Calculated properties

formula & space group & case & theory & result & lab value \\
\hline
WZnSr$_2$O$_6$ & P2$_1$/c & gap: HSE06, wavelength: 589, thickness: 500 & r2SCAN with independent particles and HSE06's gap & ion-clamped dielectric constant within the independent-particle approximation (IPA) 4.33 & - \\
MoTi$_4$C$_5$ & I4/m & - & r2SCAN meta-GGA & atomic volume 10.1 Å3/atom & - \\
AlAgAsCl$_7$ & P6$_3$mc & - & r2SCAN+D4 & formation energy from the elements -1.19 eV per atom & - \\
Ga$_2$Ru & P6$_2$22 & no spin & r2SCAN meta-GGA & formation energy from the elements -0.41 eV per atom & Ga2Ru (Fddd): formation enthalpy = -0.425 eV per atom (give or take 0.017, by direct synthesis calorimetry) \\
TlCaN$_3$O$_6$ & Cm & - & HSE06 hybrid DFT & formation energy from the elements -0.75 eV per atom & - \\
Ti$_2$MgBa$_3$O$_8$ & P$\bar{3}$m1 & - & r2SCANh & computed bandgap 5.98 eV & - \\
ReSrO$_3$ & Pnma & - & r2SCAN meta-GGA & atomic volume 12.4 Å3/atom & - \\
Mo$_2$AlRbO$_8$ & P$\bar{3}$m1 & - & r2SCAN meta-GGA & ρ 3.58 g/cm3; energy above the convex hull of competing phases -19 meV atom⁻¹; cohesive energy (E$_{coh}$) 5.64 eV per atom & - \\
Tl$_3$GeTe$_3$ & R$\bar{3}$ & - & r2SCAN meta-GGA & computed bandgap 0.85 eV & - \\
Hf4O5N2 & Cm & - & HSE06 hybrid DFT & computed bandgap 4.21 eV & - \\
VNbK$_2$Cl$_6$ & P$\bar{3}$m1 & - & r2SCAN+rVV10 & atomic volume 24.6 Å3/atom & - \\
orthorhombic InAgS$_2$ & - & - & HSE06 hybrid DFT & computed direct band gap 1.65 eV; ρ 4.79 g/cm3; energy above the convex hull of competing phases -64 meV atom⁻¹ & band gap = 1.94 eV (powder, diffuse reflectance); InAgS2 (chalcopyrite, I-42d): density = 5 g/cm³ (low-temperature form) \\